Task: estimate the DFT (PBEsol) result for hexagonal ZnS (-0.75% (10-10) biaxial strain).
Answer: min. optical phonon freq. at Γ (imag. as negative) 67.62 cm-1, average high-frequency dielectric constant 5.989 and directionally averaged long-wavelength refractive index 2.447
When unstrained ZnS (phase not stated) is measured, the refractive index is 2.35 (visible to near-IR). When unstrained ZnS (zincblende, F-43m) is measured, the electronic permittivity is 5.35.

Task: estimate the PET-OMat-S+D3(BJ) (machine-learned potential) result for Zn3HgS3Se (space group No. 6).
Answer: ΔHf -0.63 eV per atom

Task: estimate the DFT (PBE) result for WP2 (space group C2/m).
Answer: density of states N(E) averaged over approximately EF ± 0.2 eV 0.275 states/eV per atom

Q: What does DFT (PBEsol) give for GaAlN2 (space group P3m1) (on the lattice of InAlN2)?
A: The theoretical bandgap is 1.52 eV.

Q: What does SCAN give for strontium manganese oxide (Sr3Mn2O8) (space group No. 166) (cell parameters taken from Ba3Mn2O8)?
A: The maximum atom-resolved spin moment is 1.638 Bohr magnetons.

Q: What does DFT (PBEsol) give for a sheet of MoTe4Br?
A: The ionisation energy is 5.06 eV.

Task: estimate the DFT (PBE) result for ruthenium silicide (RuSi2) (space group No. 225) (remark: doubtful).
Answer: avg. Fermi velocity vF 5.597 10⁵ m/s

Q: What does rigid-ion Morse (force field) give for Mg2TiSnO6 (space group R3) (-2.4% biaxial strain in the (10-10) plane)?
A: The mean atomic volume is 10.7 Å³/atom.

Task: estimate the DFT (PBEsol) result for Ce2SnPbO6 (space group R3) (+2% biaxial strain in the (0001) plane).
Answer: strain component in the direction normal to (0001) -1.490 %

Task: estimate the PBE+U result for rubidium manganese fluoride (RbMn3F12) (space group No. 87).
Answer: maximum atom-resolved spin moment 4.630 Bohr magnetons

Task: estimate the DFT (PBE) result for GeSiO4 (space group No. 65) (-1% [100] uniaxial strain).
Answer: ε(0) 13.1

Task: estimate the DFT (PBEsol) result for CsCl-type LiAu (space group No. 221) ([001], [110] shear strain component = +1.2%).
Answer: ⟨dNN⟩ 2.632 Å, distance from gold to the closest atom in its first coordination shell 2.632 Å and maximum first-shell bond length around gold 2.662 Å

Task: estimate the RPBE+D3 result for Li3PS4 (space group No. 121) (+2% [110] uniaxial strain) (remark: doubtful).
Answer: harmonic average of the effective mass of holes over crystal directions 1.231 m_e

Task: estimate the r2SCAN+rVV10 result for copper tin oxide (CuSn5O6) (space group No. 8) (under 10 GPa pressure).
Answer: density of states N(E) averaged over approximately EF ± 0.4 eV 0.259 states/eV per atom

Q: What does GW (G₀W₀@PBE) give for ZnSiN2 (space group No. 156) (+1.2% (0001) biaxial strain)?
A: The theoretical bandgap is 1.64 eV.

Task: estimate the DFT (PBE) result for zirconium nickel phosphide (Zr2NiP) (space group No. 11) (+1.6% (001) biaxial strain).
Answer: lattice parameter a 5.347 Å, unit-cell edge length b 3.706 Å, lattice constant c 7.403 Å, density ρ 6.601 g/cm3, ⟨dNN⟩ 2.517 Å and distance from zirconium to the closest atom in its first coordination shell 2.675 Å
Measurements on Zr2NiP (P21/m) find a = 5.264, b = 3.676, c = 7.293 Å (experimental cell quoted from ICSD 84826, on the paper's own axes).

Q: What does SevenNet-0 (machine-learned potential) give for lead strontium hafnium oxide (PbSrHf2O6) (space group No. 99) (remark: without LO-TO splitting)?
A: The maximum zone-center phonon frequency (no LO-TO splitting) is 748 cm-1.

Q: What does DFT (PBE) give for wurtzite BeO (space group P63mc)?
A: The lattice parameter a is 2.713 Å, the lattice constant c is 4.407 Å, the density ρ is 2.956 g/cm3 and the ⟨dNN⟩ is 1.657 Å.
As measured, BeO (P63mc) has a = 2.69, c = 4.34 Å (bromellite, wurtzite type) and a density of 3 g/cm³ (alpha, hexagonal).

Q: What does optB88-vdW give for tetragonal PbTiO3?
A: The min. optical phonon freq. at Γ (imag. as negative) is 88.84 cm-1.

Task: estimate the PET-MAD-S 1.6 (machine-learned potential) result for Sc3AlN4 (space group I4/mmm) (+1% biaxial strain in the (001) plane, other dimensions held) (remark: without LO-TO splitting).
Answer: maximum zone-center phonon frequency (no LO-TO splitting) 612 cm-1

Task: estimate the DFT (PBE) result for B2AlSb3 (space group P3m1) (remark: doubtful).
Answer: density of states N(E) averaged over approximately EF ± 0.4 eV 0.108 states/eV per atom

Task: estimate the mBJ result for scandium bismuth gallium oxide (ScBi2GaO6) (space group No. 148).
Answer: harmonic average of the effective mass of holes over crystal directions 2.622 m_e

Task: estimate the DFT (PBE) result for a sheet of Ge4NH4Cl.
Answer: theoretical bandgap 1.35 eV

Q: What does DFT (PBEsol) give for hafnium titanium iridium silicide (HfTiIr2Si4) (space group No. 6) (under 4.5 GPa pressure)?
A: The mean atomic volume is 14.2 Å³/atom.

Task: estimate the DFT (PBE) result for ScSi2NbO8 (space group I-4m2).
Answer: elastic constant C13 142.5 GPa, elastic constant C33 446.8 GPa, elastic constant C44 99.47 GPa, Poisson's ratio from the Hill-averaged bulk and shear moduli 0.291, polycrystalline longitudinal elastic wave velocity vl 9.031 km/s and S-wave velocity of the polycrystalline material 4.901 km/s

Q: What does DFT (PBEsol) give for mercury telluride (HgTe) (space group No. 216) (+0.8% [001] uniaxial strain)?
A: The density ρ is 7.862 g/cm3, the ⟨dNN⟩ is 2.824 Å, the distance from mercury to the closest atom in its first coordination shell is 2.824 Å, the maximum first-shell bond length around mercury is 2.824 Å and the ⟨ε⊥⟩ is -0.335 %.
In the lab, unstrained HgTe (F-43m) shows a density of 8.081 g/cm³ (single crystal, 290 K).

Q: What does rev-vdW-DF2 give for HfReS2Se2 (space group P-6m2) (+1.2% biaxial strain in the (0001) plane)?
A: The lattice parameter a is 3.484 Å, the lattice constant c is 12.32 Å, the density ρ is 7.528 g/cm3, the ⟨dNN⟩ is 2.551 Å, the distance from selenium to the closest atom in its first coordination shell is 2.650 Å and the maximum first-shell bond length around selenium is 2.650 Å.

Q: What does MACE-MPA-0+D3(BJ) (machine-learned potential) give for lead zirconium tin oxide (Pb2ZrSnO6) (space group No. 160)?
A: The ΔHf is -2.15 eV per atom.

Task: estimate the DFT (PBE) result for CsH2PO4 (space group P21/m) (-1.5% biaxial strain in the (001) plane) (remark: doubtful).
Answer: harmonic average of the effective mass of holes over crystal directions 5.740 m_e

Q: What does DFT (PBE) give for GeSi2N4 (space group P21/m)?
A: The theoretical minimum direct energy gap is 3.620 eV.

Q: What does optB88-vdW give for indium scandium oxide (InSc3O6) (space group No. 146) (remark: doubtful)?
A: The harmonic average of the effective mass of holes over crystal directions is 2.683 m_e.

Task: estimate the r2SCAN meta-GGA result for wurtzite MgTe (space group P63mc).
Answer: harmonic average of the effective mass of holes over crystal directions 0.509 m_e